Computed values

| compound | symmetry | system | functional | result | experiment |
|---|---|---|---|---|---|
| Al8 Au1 | I4/mmm, tetragonal | - | r²SCAN | length of lattice vector a 8.487 Å; cell parameter along the c axis 3.977 Å; volumetric mass density 4.785 g cm⁻³; average nearest-neighbor distance 2.816 Å; min. Al–1NN distance 2.813 Å; longest Al–neighbour distance in the first coordination sphere 2.837 Å | - |
| La3Ga5SnO14 | P321 | -3% biaxial strain in the (0001) plane | HSE06 | length of lattice vector a 8.032 Å; cell parameter along the c axis 5.280 Å; volumetric mass density 6.237 g cm⁻³; average nearest-neighbor distance 1.916 Å; min. Ga–1NN distance 1.804 Å; longest Ga–neighbour distance in the first coordination sphere 1.855 Å | unstrained La3Ga5SnO14 (P321): a = 8.251, c = 5.146 Å (diffraction) |